revPBE run on Co (cobalt metal) (Fm-3m, no. 225) finished: elastic constant C12 = 161.3 GPa, elastic constant C44 = 136.9 GPa, largest spin moment on one atom = 1.678 μB, Poisson's ratio (Hill average) = 0.293, longitudinal speed of sound in a polycrystal = 6.076 km/s, transverse speed of sound in a polycrystal = 3.289 km/s; vs measured: C12 160 GPa (298 K), C44 92 GPa (298 K), Poisson's ratio 0.337 (β (fcc), 298 K); Co (P63/mmc): longitudinal speed of sound 5.827 km/s (298 K), transverse speed of sound 3.1 km/s (293 K); Co (cubic close-packed (fcc), nanocrystalline, Fm-3m): ordered moment 1.8 μB (film, 21.6 nm, for Co, 300 K, SQUID magnetometry)
DFT (PBEsol) run on CoPb (Pm-3m, no. 221), on the lattice of CoSn finished: elastic constant C12 = 172.8 GPa, elastic constant C44 = 27.15 GPa, largest spin moment on one atom = 0.602 μB, Poisson's ratio (Hill average) = 0.435, longitudinal speed of sound in a polycrystal = 3.884 km/s, transverse speed of sound in a polycrystal = 1.320 km/s
DFT-LDA run on bcc elemental iron (Im-3m, no. 229) finished: elastic constant C12 = 190.0 GPa, elastic constant C44 = 133.2 GPa, largest spin moment on one atom = 2.173 μB, Poisson's ratio (Hill average) = 0.306, longitudinal speed of sound in a polycrystal = 6.639 km/s, transverse speed of sound in a polycrystal = 3.508 km/s; vs measured: C12 134.6 GPa (α), C44 116 GPa (bcc, 250 K), ordered moment 2.2 μB (bcc, for Fe, 0 K, neutron diffraction), Poisson's ratio 0.28 (welded), longitudinal speed of sound 5950 m/s (293 K), transverse speed of sound 3240 m/s (293 K)
r2SCAN meta-GGA run on Heusler TiCo2Sn finished: elastic constant C12 = 127.8 GPa, elastic constant C44 = 113.6 GPa, largest spin moment on one atom = 1.240 μB, Poisson's ratio (Hill average) = 0.274, longitudinal speed of sound in a polycrystal = 5.881 km/s, transverse speed of sound in a polycrystal = 3.281 km/s; vs measured: ordered moment 1.03 μB (for Co, Moment per Co)
DFT (PBEsol) run on ReFe2Si (Fm-3m) finished: elastic constant C12 = 280.0 GPa, elastic constant C44 = 108.8 GPa, largest spin moment on one atom = 1.194 μB, Drude plasma energy (mean over directions) = 4.245 eV, resistivity times mean free path, ρλ (mean over directions) = 10.30 10⁻¹⁶ Ω m², Poisson's ratio (Hill average) = 0.413
DFT (PBEsol) run on Ni (nickel) finished: elastic constant C12 = 183.1 GPa, elastic constant C44 = 148.9 GPa, largest spin moment on one atom = 0.653 μB; vs measured: C12 147 GPa (cubic, single crystal, 298 K), C44 123.5 GPa (fcc, single crystal, 300 K, adiabatic), ordered moment 0.6 μB (fcc, for Ni, 0 K, neutron diffraction)
DFT (PBEsol) run on HfMn (Pm-3m, no. 221) (remark: doubtful) finished: elastic constant C12 = 106.6 GPa, Poisson's ratio (Hill average) = 0.318, longitudinal speed of sound in a polycrystal = 4.578 km/s
DFT (PBE) run on V4CN3 (Pm-3m, no. 221), on the lattice of Ti4CN3 (remark: doubtful) finished: elastic constant C12 = 107.7 GPa, largest spin moment on one atom = 0.000 μB, Poisson's ratio (Hill average) = 0.222
DFT (PBEsol) run on MoNiSi (F-43m, no. 216) finished: elastic constant C12 = 169.2 GPa, elastic constant C44 = 46.28 GPa, largest spin moment on one atom = 0.723 μB, Poisson's ratio (Hill average) = 0.394, longitudinal speed of sound in a polycrystal = 6.026 km/s, transverse speed of sound in a polycrystal = 2.523 km/s
DFT (PBE) run on B2 AuMn (Pm-3m, no. 221) (remark: not the ground state) finished: elastic constant C12 = 107.4 GPa, elastic constant C44 = 66.92 GPa, largest spin moment on one atom = 3.964 μB, Poisson's ratio (Hill average) = 0.359, longitudinal speed of sound in a polycrystal = 3.621 km/s, transverse speed of sound in a polycrystal = 1.697 km/s; vs measured: AuMn (distorted CsCl type, P4/mmm): ordered moment 3.5 μB (for Mn)
DFT (PBE) run on Mn (elemental manganese) (Im-3m, no. 229) (remark: not the ground state) finished: elastic constant C12 = 239.3 GPa, elastic constant C44 = 143.8 GPa, largest spin moment on one atom = 0.846 μB, Poisson's ratio (Hill average) = 0.397; vs measured: Mn (I-43m): Poisson's ratio 0.24 (polycrystal, derived from measured elastic moduli); Mn (γ): ordered moment 2.4 μB (for Mn, antiferromagnetic)
DFT (PBEsol) run on ScNi3 (Pm-3m) finished: elastic constant C12 = 128.1 GPa, elastic constant C44 = 100.4 GPa, largest spin moment on one atom = 0.197 μB, Poisson's ratio (Hill average) = 0.293, longitudinal speed of sound in a polycrystal = 5.996 km/s, transverse speed of sound in a polycrystal = 3.242 km/s
DFT (PBEsol) run on CoCu (P4/nmm) finished: elastic constant C12 = 77.37 GPa, elastic constant C13 = 168.0 GPa, elastic constant C33 = 237.3 GPa, elastic constant C44 = 119.3 GPa, largest spin moment on one atom = 1.442 μB, Drude plasma energy (mean over directions) = 6.327 eV
DFT (PBEsol) run on VMn2Si (Fm-3m) finished: elastic constant C12 = 173.9 GPa, elastic constant C44 = 160.3 GPa, largest spin moment on one atom = 0.484 μB, Poisson's ratio (Hill average) = 0.264, longitudinal speed of sound in a polycrystal = 7.848 km/s, transverse speed of sound in a polycrystal = 4.446 km/s
DFT (PBEsol) run on Ru2FeV (Fm-3m) finished: elastic constant C12 = 199.6 GPa, elastic constant C44 = 132.6 GPa, largest spin moment on one atom = 2.917 μB, Poisson's ratio (Hill average) = 0.312, longitudinal speed of sound in a polycrystal = 6.324 km/s, transverse speed of sound in a polycrystal = 3.303 km/s
DFT (PBE) run on CoPtAl2 (P4/mmm, no. 123) finished: elastic constant C12 = 164.9 GPa, elastic constant C13 = 150.6 GPa, elastic constant C33 = 250.2 GPa, elastic constant C44 = 104.2 GPa, largest spin moment on one atom = 0.799 μB, Poisson's ratio (Hill average) = 0.336
DFT (PBE) run on L12 Pd3Fe (Pm-3m, no. 221) finished: elastic constant C12 = 142.2 GPa, elastic constant C44 = 93.88 GPa, largest spin moment on one atom = 3.255 μB, Poisson's ratio (Hill average) = 0.324, longitudinal speed of sound in a polycrystal = 4.970 km/s, transverse speed of sound in a polycrystal = 2.539 km/s; vs measured: C44 90 GPa (L12 ordered (Cu3Au type), 80 K), ordered moment 2.73 μB (ordered AuCu3 type, for Fe)
DFT (PBEsol) run on MnRh2Lu (Fm-3m, no. 225), on the lattice of MnRh2Ti finished: elastic constant C12 = 219.3 GPa, elastic constant C44 = 104.8 GPa, largest spin moment on one atom = 3.432 μB, Poisson's ratio (Hill average) = 0.354, longitudinal speed of sound in a polycrystal = 5.348 km/s, transverse speed of sound in a polycrystal = 2.543 km/s
DFT (PBE) run on YFeO3 (YFO) (Pm-3m, no. 221) finished: elastic constant C12 = 109.2 GPa, elastic constant C44 = 61.43 GPa, Poisson's ratio (Hill average) = 0.316, longitudinal speed of sound in a polycrystal = 6.527 km/s, transverse speed of sound in a polycrystal = 3.386 km/s, elastic Debye temperature = 511.0 K; vs measured: YFeO3 (Pnma): longitudinal speed of sound 6.9 km/s (single crystal), transverse speed of sound 4000 m/s
DFT-LDA run on full-Heusler Co2MnSi, on the lattice of Co2MnGa finished: elastic constant C12 = 176.6 GPa, elastic constant C44 = 143.8 GPa, largest spin moment on one atom = 2.806 μB, Poisson's ratio (Hill average) = 0.291, longitudinal speed of sound in a polycrystal = 6.923 km/s, transverse speed of sound in a polycrystal = 3.757 km/s; vs measured: unstrained Co2MnSi (L21, Fm-3m): ordered moment 3.6 μB (for Mn)
vdW-DF-C09 run on L12 Ni3Fe (Pm-3m) finished: elastic constant C12 = 183.0 GPa, elastic constant C44 = 142.2 GPa, largest spin moment on one atom = 2.863 μB; vs measured: C12 153.8 GPa (rectangular parallelepiped resonance), C44 124 GPa (298 K), ordered moment 2.97 μB (Cu3Au type, for Fe, ordered, neutron diffraction)
DFT (PBEsol) run on rock salt chromium(III) nitride (Fm-3m, no. 225) (remark: not the ground state) finished: elastic constant C12 = 85.32 GPa, elastic constant C44 = 64.95 GPa, largest spin moment on one atom = 1.834 μB, Poisson's ratio (Hill average) = 0.291, longitudinal speed of sound in a polycrystal = 7.088 km/s, transverse speed of sound in a polycrystal = 3.847 km/s; vs measured: ordered moment 2.4 μB (for Cr, in the orthorhombic phase below the Néel point, by neutron diffraction); CrN (Fm-3m): Poisson's ratio 0.22 (film)
DFT (PBEsol) run on NbCo3 (Pm-3m, no. 221), on the lattice of NbIr3 finished: elastic constant C12 = 50.19 GPa, elastic constant C44 = 74.20 GPa, largest spin moment on one atom = 0.824 μB
WC run on MnZn3 (Pm-3m, no. 221) (remark: not the ground state) finished: elastic constant C12 = 105.0 GPa, elastic constant C44 = 112.5 GPa, largest spin moment on one atom = 2.802 μB, Poisson's ratio (Hill average) = 0.265, longitudinal speed of sound in a polycrystal = 5.327 km/s, transverse speed of sound in a polycrystal = 3.012 km/s; vs measured: MnZn3 (α): ordered moment 2.5 μB (for Mn, neutron diffraction)
DFT (PBE) run on β-nickel monoaluminide, on the lattice of IrAl finished: elastic constant C12 = 73.74 GPa, elastic constant C44 = 76.10 GPa, Poisson's ratio (Hill average) = 0.277, longitudinal speed of sound in a polycrystal = 5.376 km/s, transverse speed of sound in a polycrystal = 2.987 km/s, elastic Debye temperature = 414.1 K; vs measured: unstrained NiAl (B2, Pm-3m): C44 112.1 GPa; unstrained NiAl (Pm-3m): C12 135.4 GPa (single crystal), Poisson's ratio 0.307
DFT (PBE) run on Ti2MnRu (P4/mmm, no. 123) finished: elastic constant C12 = 111.1 GPa, elastic constant C13 = 106.2 GPa, elastic constant C33 = 362.5 GPa, elastic constant C44 = 66.02 GPa, largest spin moment on one atom = 0.714 μB, Poisson's ratio (Hill average) = 0.303
r2SCAN meta-GGA run on Co2AlGa (Fm-3m, no. 225), on the lattice of Co2MnGa finished: elastic constant C12 = 178.0 GPa, elastic constant C44 = 144.1 GPa, largest spin moment on one atom = 0.272 μB, Poisson's ratio (Hill average) = 0.337, longitudinal speed of sound in a polycrystal = 6.080 km/s, transverse speed of sound in a polycrystal = 3.018 km/s
DFT (PBEsol) run on L10 FePt (P4/mmm) finished: elastic constant C12 = 89.20 GPa, elastic constant C13 = 172.6 GPa, elastic constant C33 = 346.7 GPa, elastic constant C44 = 129.4 GPa, largest spin moment on one atom = 2.855 μB, Poisson's ratio (Hill average) = 0.296; vs measured: ordered moment 2.8 μB (for Fe, by neutron diffraction, on a bulk sample)
rev-vdW-DF2 run on CoI2 (cobaltous iodide) (P-3m1, no. 164) finished: elastic constant C12 = 35.30 GPa, elastic constant C13 = 14.51 GPa, elastic constant C33 = 25.78 GPa, elastic constant C44 = 6.90 GPa, largest spin moment on one atom = 0.909 μB, Poisson's ratio (Hill average) = 0.302
DFT (PBE) run on Mn3Pt (Pm-3m) (remark: not the ground state) finished: elastic constant C12 = 166.5 GPa, elastic constant C44 = 217.8 GPa, largest spin moment on one atom = 0.764 μB, Poisson's ratio (Hill average) = 0.217, longitudinal speed of sound in a polycrystal = 6.240 km/s, transverse speed of sound in a polycrystal = 3.751 km/s; vs measured: ordered moment 3 μB (cubic, for Mn, 77 K)
DFT (PBE) run on CrTe (chromium(II) telluride) (Fm-3m, no. 225) finished: elastic constant C12 = 24.99 GPa, elastic constant C44 = 19.76 GPa, largest spin moment on one atom = 3.731 μB, Poisson's ratio (Hill average) = 0.288, longitudinal speed of sound in a polycrystal = 3.953 km/s, transverse speed of sound in a polycrystal = 2.156 km/s; vs measured: CrTe (NiAs type, P63/mmc): ordered moment 2.45 μB (for Cr)
DFT (PBE) run on TaCo (Pm-3m, no. 221) (remark: not the ground state) finished: elastic constant C12 = 165.2 GPa, elastic constant C44 = 81.10 GPa, largest spin moment on one atom = 1.473 μB, Poisson's ratio (Hill average) = 0.339